Calculated properties

With GW (G₀W₀@PBE), we obtain for galena (PbS) a computed Eg of 0.59 eV. Experiment gives it a band gap of 0.39 eV (300 K).
Calculations on hexagonal La2O3 (space group P-3m1) (at 10 GPa) with GGA-PBEsol yield a computed lowest direct band-gap energy E_dir of 3.841 eV. In experiments on La2O3 (C-form, Ia-3), the optical gap is 5.6 eV (film, onset of strong absorption, UV absorption edge).
With GGA-PBE, we obtain for MgTe (space group F-43m) an average volume per atom of 34.4 Å^3/atom. Experimentally, MgTe (P63mc) has a volume of 33.00 Å³/atom (diffraction).
With GGA-PBEsol, we obtain for GeSi3 (space group P3m1, #156) (-0.5% uniaxial strain along [0001]) (remark: doubtful: the gap is so narrow that the bands may be inverted) an average electron effective mass of 0.27 m0.